Calculated properties

HSE06 gives Ba4 Sr1 Te5 (R-3m) a lattice constant a of 4.931 Å, a lattice constant c of 60.41 Å, a density of 4.991 g/cm³, a mean distance to the nearest neighbour of 3.477 Å, a shortest distance from Ba to its first shell of neighbours of 3.510 Å and a longest distance from Ba to its first shell of neighbours of 3.510 Å. HISS gives Ag2 Cl6 In1 Na1 (R3) a calculated smallest direct gap of 4.127 eV. optB88-vdW predicts that TaW3 (P2/m) has a formation energy of -0.08 eV/atom. optB88-vdW predicts that Ca2SCl2 (P-3m1) has a formation energy of -2.61 eV/atom. PBEsol predicts that Mg1 Mn3 Se1 Te3 (C2) has a mean distance from the Se site to its 4 nearest neighbours of 2.500 Å. r2SCAN gives Au1 Ta2 (P4/nmm) a density of states within about 0.2 eV of the Fermi level of 0.643 states/eV per atom. r2SCAN predicts that Hf1 Zn1 Zr1 (P6₃/mmc) has a formation energy of -0.10 eV/atom. SOGGA predicts that Cu1 Ti5 (Cmmm) has a formation energy of 0.03 eV/atom. r2SCAN gives Bi2 Cd1 K2 Mg1 (P-4m2) (remark: without LO-TO splitting) a highest zone-center phonon of 223 cm-1. r2SCAN+D3(BJ) gives Br2 Fr2 I1 K1 (C2/m) an energy of mixing from Fr2KI3 and Fr2KBr3 in the P-3m1 structure of 5.464 meV/atom. PBEsol predicts that TaN (tantalum nitride) (P-62m) (at a pressure of 6 GPa) has a volume of 11.0 Å³/atom. Experimentally, TaN (P-62m) at ambient pressure has a volume of 11.34 Å³/atom (diffraction). r2SCAN gives Cd1 Hg2 Se6 Zn3 (P1) an electron effective mass of 0.07 m_e. r2SCAN+D3(BJ) gives Nb1 S1 Se3 Ti1 (P3m1) a formation energy of -1.14 eV/atom. HSE06 gives As4 Hg1 In4 S1 (R3m) a calculated band gap of 0.33 eV. HSE06 gives FrYSe2 (R-3m) a lowest optical phonon at the zone centre (negative if imaginary) of 46.39 cm⁻¹. rev-vdW-DF2 gives La2 Lu2 S4 Se1 Te1 (C2) a hole mass (harmonic mean over directions) of 0.836 m_e. PBEsol predicts that Cs2TlInCl4 (P2/m) (remark: doubtful) has a hole mass (harmonic mean over directions) of 1.383 m_e. PBE0 gives BaCa2SeO6 (R-3) (+1% biaxial strain in the (0001) plane) a calculated band gap of 5.28 eV. LDA gives chalcopyrite zinc tin antimonide (+3.6% equibiaxial strain in (001), other strain components zero) an energy relative to the unstrained cell of 25.07 meV/atom and a mean in-plane stress, positive in tension of 3.458 GPa. PET-OMAD-S (machine-learned potential) predicts that Ag1 Ga1 Hg2 S3 Se1 (Cm) has a formation energy of -0.34 eV/atom. r2SCAN predicts that Al4 Ir1 Pt4 Rh1 (C2/m) has a calculated band gap of 0.00 eV. HSE06 gives SiSe₂ (silicon diselenide) (P6₃22) a calculated smallest direct gap of 1.415 eV. PET-MAD-S 1.6 (machine-learned potential) gives In₄Se₃ (tetraindium triselenide) (R-3m) (remark: without LO-TO splitting) a highest zone-center phonon of 135 cm-1. PET-OMat-S (machine-learned potential) gives Al1 Co1 Cu1 (I4mm) an elastic constant C44 of 113.6 GPa, a Poisson's ratio (Hill average) of 0.306, a longitudinal speed of sound in a polycrystal of 5.917 km/s, a transverse speed of sound in a polycrystal of 3.127 km/s and an elastic Debye temperature of 455.3 K. r2SCAN0 predicts that K2BaMo2O8 (R-3m) (+1% uniaxial strain along [1-100]) has a calculated band gap of 7.05 eV. SevenNet-l3i5+D3(BJ) (machine-learned potential) gives Ge1 Na1 P1 (R3m) a shear modulus (Hill average) of 24.36 GPa, a Young's modulus (Hill average) of 62.39 GPa, an elastic constant C11 of 100.9 GPa, an elastic constant C12 of 39.87 GPa, an elastic constant C13 of 24.32 GPa and an elastic constant C33 of 63.74 GPa. SOGGA11 predicts that Cu1 Ta2 W2 (I4/mmm) has a calculated band gap of 0.00 eV. r2SCAN+rVV10 predicts that Al2 Ti2 V1 (Amm2) has a formation energy of -0.29 eV/atom. r2SCAN gives Au1 Zn5 (P-62m) (-1% equibiaxial strain in (0001)) (remark: without LO-TO splitting) a highest zone-center phonon of 203 cm-1. GAM predicts that Br3 Fr4 I1 (Cmmm) has a mean electronic relative permittivity of 2.712 and a long-wavelength refractive index (mean over directions) of 1.647. MS0 predicts that Ag1 Ca1 Se4 Sr1 Y1 (P2/m) has a volume of 26.6 Å³/atom. GFN1-xTB (tight binding) gives C1 Ge6 Si1 (R3m) a volume of 21.1 Å³/atom.